{"compound": "KInS₂", "space_group": "C2/c, #15", "system": "at the r2SCAN+rVV10 geometry", "method": "B3LYP", "computed minimum direct energy gap [eV]": 3.52}
{"compound": "c-BAs", "system": "at the r²SCAN equilibrium geometry", "method": "G0W0 from PBE", "computed minimum direct energy gap [eV]": 4.16, "measured": "smallest direct gap 4.12 eV (298 K, ellipsometry)"}
{"compound": "K₂Mo₃O₁₀", "space_group": "C2/c, #15", "method": "PBE+D3", "computed minimum direct energy gap [eV]": 3.32}
{"compound": "minium (Pb₃O₄)", "method": "PBE0", "computed minimum direct energy gap [eV]": 2.91}
{"compound": "BaV₂O₆·H₂O", "space_group": "P2₁2₁2₁, #19", "method": "optB88-vdW", "computed minimum direct energy gap [eV]": 3.08}
{"compound": "tetragonal CsAuI₃ perovskite", "space_group": "I4/mmm, #139", "system": "at the r2SCAN+rVV10 geometry", "method": "G0W0 from r2SCAN, plus r2SCAN's shift by spin-orbit coupling", "computed minimum direct energy gap [eV]": 0.87, "measured": "optical gap 1.31 eV (distorted perovskite, optical reflectivity)"}
{"compound": "KBO₂", "space_group": "R3̄c, #167", "method": "HSEsol", "computed minimum direct energy gap [eV]": 5.88}
{"compound": "cubic MnV₂O₄", "method": "r2SCAN0", "computed minimum direct energy gap [eV]": 4.04}
{"compound": "spinel CdCr2S4", "space_group": "Fd-3m", "method": "revTPSS", "computed minimum direct energy gap [eV]": 0.98}
{"compound": "2H-AlN", "method": "rev-vdW-DF2", "computed minimum direct energy gap [eV]": 4.18, "measured": "band gap 6.0 eV (wurtzite, 300 K)"}
{"compound": "CsIO3", "space_group": "R3m", "method": "AM05", "computed minimum direct energy gap [eV]": 3.12, "measured": "band gap 4.2 eV (powder)"}
{"compound": "Na₂ZnGe₂Se₆", "space_group": "I4/mcm, #140", "system": "at the r2SCAN+rVV10 geometry", "method": "r2SCANh", "computed minimum direct energy gap [eV]": 2.36}
{"compound": "Rb₃Ti₃O(PO₄)₃(P₂O₇)", "space_group": "Pca2₁, #29", "method": "HSE06", "computed minimum direct energy gap [eV]": 4.44, "measured": "band gap 3.54 eV (orthorhombic, UV-Vis diffuse reflectance)"}
{"compound": "beta-Ga₂O₃", "space_group": "C2/m, #12", "system": "at the r²SCAN equilibrium geometry", "method": "CAM-B3LYP", "computed minimum direct energy gap [eV]": 7.38, "measured": "smallest direct gap 4.9 eV (β, ARPES)"}
{"compound": "frohbergite (FeTe₂)", "method": "BEEF-vdW", "computed minimum direct energy gap [eV]": 0.64}
{"compound": "chalcopyrite ZnSnAs₂", "space_group": "I4̄2d, #122", "method": "HSEsol", "computed minimum direct energy gap [eV]": 0.73, "measured": "band gap 0.7 eV (polycrystal, thermal gap from Arrhenius slope of high-temperature conductivity)"}
{"compound": "dolomite CaMg(CO3)2", "space_group": "R-3", "method": "r2SCANh", "computed minimum direct energy gap [eV]": 7.35}
{"compound": "Na₂Ga₂GeS₆", "space_group": "Fdd2, #43", "method": "HSE06", "computed minimum direct energy gap [eV]": 3.86, "measured": "band gap 3.29 eV (orthorhombic)"}
{"compound": "α-CuInSe₂", "method": "B3LYP", "computed minimum direct energy gap [eV]": 0.91, "measured": "band gap 1.02 eV (chalcopyrite, 300 K)"}
{"compound": "NbSbO₄", "space_group": "Pna2₁, #33", "method": "HSE06", "computed minimum direct energy gap [eV]": 3.88, "measured": "band gap 3.1 eV (powder)"}
{"compound": "Er₂CdS₄ spinel", "method": "LDA", "remark": "4f levels left out", "computed minimum direct energy gap [eV]": 0.83, "measured": "optical gap 1.8 eV (spinel, approximate, optical absorption)"}
{"compound": "hardystonite (Ca₂ZnSi₂O₇)", "method": "r2SCAN0", "computed minimum direct energy gap [eV]": 7.42}
{"compound": "cubic Rb₂SnBr₆", "system": "at the r2SCAN+rVV10 geometry", "method": "G0W0 from HSE06", "computed minimum direct energy gap [eV]": 3.73}
{"compound": "monoclinic B2S3", "space_group": "P21/c", "method": "HSE06+D3", "computed minimum direct energy gap [eV]": 3.20}